Calculated properties

## orthorhombic Si$_2$GeO$_6$ (space group C222, #21), ε$_{biax}$ = +2% in the (010) plane
DFT (LDA) results
E$_{strained}$ − E$_{unstrained}$: 5.875 meV atom⁻¹
mean in-plane normal stress in the tension-positive convention: 3.405 GPa

## t-hafnium dioxide, ε$_{biax}$ = +2.25% in the (001) plane
PET-OMAD-S (machine-learned potential) results
lowest zone-center optical phonon frequency (negative if imaginary): 24.37 cm^-1

## trigonal PbSi$_5$Ge$_6$ (space group P3m1, #156)
DFT (r2SCAN) results
remark: doubtful: it includes the strain energy of another functional's geometry
formation energy: 0.13 eV/atom

## cubic zirconium monogermanide (space group Fm$\bar{3}$m, #225)
PET-MAD-S 1.6 (machine-learned potential) results
V/N: 20.4 Å³ per atom

## trigonal ZnMgO$_2$ (space group P3m1, #156)
PET-MAD-S 1.6 (machine-learned potential) results
V/N: 11.8 Å³ per atom

## orthorhombic GaSbSeTe$_2$ (space group Imm2, #44), ε_[001] = +1.5%, uniaxial
DFT (PBEsol) results
lattice parameter a: 4.095 Å
b: 5.988 Å
unit-cell parameter c: 21.75 Å
volumetric mass density: 6.547 g/cm³
average nearest-neighbor distance: 2.892 Å
smallest first-neighbour distance of gallium: 2.803 Å

## clinopyroxene magnesium metagermanate (space group C2/c, #15), ε_[001] = +1.2%, uniaxial
DFT (PBEsol) results
m$_e$*: 0.34 m_e

## rhombohedral Al$_2$PAs (space group R3m, #160)
DFT (PBE) results
direction-averaged hole mass m$_h$ (harmonic mean): 0.285 m_e

## monoclinic MnMgO$_2$ (space group Cm, #8), keeping the MgCoO$_2$ lattice
DFT (PBE) results
average nearest-neighbor distance: 1.960 Å
avg. NN distance at the Mn site (4 neighbors): 2.005 Å

## CsCl-type RuSi (space group Pm-3m), +3% biaxial strain in the (110) plane
DFT (PBEsol) results
E$_{strained}$ − E$_{unstrained}$: 27.56 meV atom⁻¹
mean in-plane normal stress in the tension-positive convention: 11.45 GPa

## SnSiS4 (space group F-43m)
DFT (PBE) results
V/N: 50.2 Å³ per atom

## orthorhombic NbTaP$_2$ (space group Imm2, #44), +1% [100] uniaxial strain, lateral dimensions fixed
MACE-MPA-0 (machine-learned potential) results
lowest zone-center optical phonon frequency (negative if imaginary): 118.7 cm^-1

## ZrTiO4 (space group I-4m2)
RPBE results
V/N: 13.4 Å³ per atom

## hexagonal NiYP (space group P6$_3$/mmc, #194)
DFT (PBE) results
formation energy: -1.25 eV/atom

## ReTaS$_4$, 2D slab
DFT (PBE) results
calculated band gap: 1.19 eV

## orthorhombic In$_3$GaAs$_4$ (space group Pmm2, #25)
DFT (PBEsol) results
bulk modulus: 60 GPa

## elpasolite LaLiCs$_2$I$_6$
DFT (LDA) results
V/N: 41.0 Å³ per atom

## TiS2 (space group P-3m1)
GFN1-xTB (tight binding) results
remark: doubtful: it relaxed to a cell whose proportions differ from the given one's by over 8%
lowest zone-center optical phonon frequency (negative if imaginary): 230.5 cm^-1

## tetragonal Bi$_6$SrBa (space group P4/mmm, #123), ε_[100] = -3%, uniaxial
WC results
calculated band gap: 0.00 eV

## Ga7PSb6 (space group R3m)
DFT (r2SCAN) results
density of states N(E) averaged over approximately E$_F$ ± 0.4 eV: 0.030 states/eV per atom

## B2 MgLu
PBE+D3(BJ) results
V/N: 24.6 Å³ per atom
expt.: volume 25.33 Å³/atom (diffraction)

## CuAu-ordered Ga2AsP (space group P-4m2)
DFT (PBE) results
remark: without LO-TO splitting
ω$_{max}$(Γ): 331 cm^-1

## trigonal CdPbSe$_2$ (space group P3m1, #156)
DFT (r2SCAN) results
V/N: 33.7 Å³ per atom

## trigonal Sn$_2$ZrMg$_3$O$_9$ (space group P$\bar{3}$m1, #164)
DFT (PBE) results
lowest zone-center optical phonon frequency (negative if imaginary): -254.7 cm^-1

## tetragonal WCsN$_2$F (space group P4/mmm, #123)
PET-MAD-S 1.6 (machine-learned potential) results
c$_{44}$: 92.42 GPa
ν$_H$: 0.186
v$_L$ (polycrystal): 5.908 km s⁻¹
v$_t$ (polycrystal): 3.670 km s⁻¹
Debye temperature from elastic wave velocities: 495.5 K

## 3R-molybdenum diselenide, +1.5% (0001) biaxial strain, out-of-plane dimension fixed
PBE+D3(BJ) results
remark: without LO-TO splitting
ω$_{max}$(Γ): 341 cm^-1
expt.: MoSe2 (bilayer, P63/mmc): highest zone-centre phonon 354 cm⁻¹ (few layers, 2 layers, 4 K, near-resonant Raman)

## LaGd3O6 (space group Pm)
PBE+U results
net magnetization: 2.10 μ_B/atom

## platinum diselenide, 2D slab, in-plane uniaxial ε = -1.2%, ⊥ shortest lattice translation
DFT (PBEsol) results
remark: doubtful: the k-points may have missed a band edge, or a crossing of bands
m$_e$*: 0.27 m_e

## NbZrTaSe6 (space group P3m1)
DFT (PBE) results
formation energy: -0.59 eV/atom

## Chevrel phase CaMo$_6$S$_8$, ε_[0001] = -0.8%, uniaxial
GFN1-xTB (tight binding) results
V/N: 17.7 Å³ per atom

## CuZnSe2 (space group R3m)
r2SCAN+rVV10 results
density of states N(E) averaged over approximately E$_F$ ± 0.2 eV: 0.481 states/eV per atom
mean Fermi speed: 4.507 10⁵ m/s

## trigonal Sn$_2$WS$_3$Se$_3$ (space group P3m1, #156)
r2SCAN+rVV10 results
calculated band gap: 0.00 eV